Calculated properties

## GaN, biaxially strained by +2% in the (0001) plane
GW (G0W0 from PBEsol) results
calculated E_gap: 2.83 eV
measured: unstrained GaN (wurtzite, P63mc): band gap 3.4 eV (optical)

## YSc2In2N5 in R-3m, -1% biaxial strain in the (0001) plane
GGA-PBE results
calculated E_gap: 1.25 eV

## ordered Ba0.5Sr0.5TiO3 in Pmm2, No. 25
LDA+U results
calculated E_gap: 2.30 eV
measured: Ba0.5Sr0.5TiO3 (alloy, Pm-3m): optical gap 3.05 eV (film, spin-coated at 5500 rpm on Si, annealed at 850 C, Tauc plot from reflectance)

## ordered In0.5Ga0.5As0.5Sb0.5 in P3m1, No. 156, ε_biax = -3.6% in the (0001) plane, all other strains zero
DFT-LDA results
calculated E_gap: 0.00 eV